formula	space group	case	functional	remark	result	lab value
SiGe2C	R3m	-	r2SCAN meta-GGA	-	theoretical band gap 0.00 eV	-
NiFeO2	C2/m	-	RPBE	-	volume 9.9 Å³ per atom	-
Pt4Pd2GeSi2	Immm	-	GGA-PBE	-	density of states within about 0.2 eV of the Fermi level 0.292 states/eV per atom	-
Ag2MgSiS4	I-4	+4.5% biaxial strain in the (001) plane, other dimensions held	GGA-PBEsol	-	energy relative to the unstrained cell 33.38 meV/atom; mean in-plane stress, positive in tension 5.124 GPa	-
α-Ca	-	at 2 GPa	GGA-PBE	-	lattice constant a 5.349 Å; density 1.739 g/cm³; mean distance to the nearest neighbour 3.783 Å; shortest distance from Ca to its first shell of neighbours 3.783 Å; longest distance from Ca to its first shell of neighbours 3.783 Å; change in volume -9.236 %	Ca (cubic, Fm-3m) at ambient pressure: a = 5.576 Å; Ca (α, Fm-3m) at ambient pressure: density 1.55 g/cm³ (300 K)
GeBi2Se4	-	sheet	r2SCAN meta-GGA	doubtful	ionization energy 4.97 eV	-
NbWO4	Pmmm	-	GGA-PBEsol	doubtful: the average over energy may be far from the value at the Fermi level itself, and can even change the other way	density of states within about 0.4 eV of the Fermi level 0.451 states/eV per atom	-
ordered SnSe0.5Te0.5	C2/m	-	GGA-PBEsol	-	mean distance from the Sn site to its 6 nearest neighbours 3.063 Å	-
alpha-quartz SiO2	-	+2.25% biaxial strain in the (0001) plane	non-SCC DFTB (tight binding)	-	volume 12.9 Å³ per atom	unstrained SiO2 (P3121): volume 12.62 Å³/atom (diffraction)
MgZn2O3	Cm	+2.4% biaxial strain in the (100) plane	SevenNet-0 (machine-learned potential)	-	volume 12.6 Å³ per atom	-
MoN	P63/mmc	-	rSCAN	-	density of states at the Fermi level 0.341 states/eV per atom	-
NaRb3H4	Pmmm	Pmmm order	r2SCAN meta-GGA	-	volume 23.8 Å³ per atom	-